Mo3Rh2Pt (space group P-6m2); vdW-DF3-opt2 (remark: without LO-TO splitting); highest Γ-point phonon frequency: 210 cm^-1
Ti2Rh (space group I4/mmm), -1% uniaxial strain along [001]; GGA-PBEsol (remark: without LO-TO splitting); highest Γ-point phonon frequency: 348 cm^-1
Co₂AlGe₂ (cobalt aluminum germanide) (space group P3̄m1); HSEsol+SOC (remark: without LO-TO splitting); highest Γ-point phonon frequency: 371 cm^-1
ordered W₀.₅Mo₀.₅TiC₂ (space group R3m); MACE-MPA-0 (machine-learned potential) (remark: without LO-TO splitting); highest Γ-point phonon frequency: 677 cm^-1
NbPt2 (space group P6/mmm), at 12 GPa; vdW-DF-cx (remark: without LO-TO splitting); highest Γ-point phonon frequency: 210 cm^-1
CsNaO₂Cl (space group Cm); SevenNet-0 (machine-learned potential) (remark: doubtful: it relaxed to a cell whose proportions differ from the given one's by over 8%; without LO-TO splitting); highest Γ-point phonon frequency: 1154 cm^-1
Zr₂Se (zirconium selenide) (space group P6₃/mmc); DFT-LDA (remark: without LO-TO splitting); highest Γ-point phonon frequency: 254 cm^-1
intermetallic Nb₅Ga (space group P2/m), uniaxial strain ∥ [100]: +1.5%; GGA-PBEsol (remark: doubtful: it relaxed to a cell whose proportions differ from the given one's by over 8%; without LO-TO splitting); highest Γ-point phonon frequency: 238 cm^-1
B₄P₂AsSb (space group P3m1); GGA-PBEsol (remark: without LO-TO splitting); highest Γ-point phonon frequency: 781 cm^-1
ordered CuGaSe₀.₅Te₁.₅ (space group C2); GGA-PBEsol (remark: without LO-TO splitting); highest Γ-point phonon frequency: 223 cm^-1
YGa₃N₄ (yttrium gallium nitride) (space group Pmm2); SevenNet-0 (machine-learned potential) (remark: without LO-TO splitting); highest Γ-point phonon frequency: 608 cm^-1
Ti2NiAl3 (space group R-3m), on the lattice of Ti2PdAl3; GGA-PBEsol (remark: without LO-TO splitting); highest Γ-point phonon frequency: 506 cm^-1
RbLiCd₃O₄ (rubidium lithium cadmium oxide) (space group Cm); HSE (remark: without LO-TO splitting); highest Γ-point phonon frequency: 524 cm^-1
V3In (space group Pm-3n); BEEF-vdW (remark: without LO-TO splitting); highest Γ-point phonon frequency: 241 cm^-1
intermetallic TiRu₃ (space group P6₃/mmc), with the lattice vectors of MoRu₃; GGA-PBEsol (remark: without LO-TO splitting); highest Γ-point phonon frequency: 253 cm^-1
Pb₂SnCl₆ (lead tin chloride) (space group R3̄m), with the lattice vectors of Pb₂SnBr₆; DFT-LDA (remark: doubtful: a control may not isolate what it is meant to, or may not be quite as described; without LO-TO splitting); highest Γ-point phonon frequency: 203 cm^-1
GaB2NAs2 (space group P3m1), at 3 GPa; GGA-PBEsol (remark: without LO-TO splitting); highest Γ-point phonon frequency: 923 cm^-1
La₂AlTe (lanthanum aluminum telluride) (space group Cmcm); r²SCAN (remark: without LO-TO splitting); highest Γ-point phonon frequency: 268 cm^-1
CoCuAg8 (space group Cmmm); GGA-PBEsol (remark: not the ground state; without LO-TO splitting); highest Γ-point phonon frequency: 210 cm^-1
Ba₂Zn₄Bi₃P (barium zinc bismuth phosphide) (space group C222), -1.5% (001) biaxial strain; GGA-PBEsol (remark: without LO-TO splitting); highest Γ-point phonon frequency: 221 cm^-1
RbCaSbI₆ (space group P312); PET-OMAD-S (machine-learned potential) (remark: without LO-TO splitting); highest Γ-point phonon frequency: 185 cm^-1
Rb₂ZrCl₄Br₂ (space group I4/mmm); PET-MAD-S 1.6+D3(BJ) (machine-learned potential) (remark: without LO-TO splitting); highest Γ-point phonon frequency: 316 cm^-1
hexagonal GaTe (space group P63/mmc); DFT-LDA (remark: without LO-TO splitting); highest Γ-point phonon frequency: 294 cm^-1; vs measured: GaTe (P63/mmc): highest zone-centre phonon = 287.3 cm⁻¹ (film, 9 nm, Raman)
MoV2C2 (space group R-3m), on the lattice of ZrV2C2; GGA-PBEsol (remark: without LO-TO splitting); highest Γ-point phonon frequency: 589 cm^-1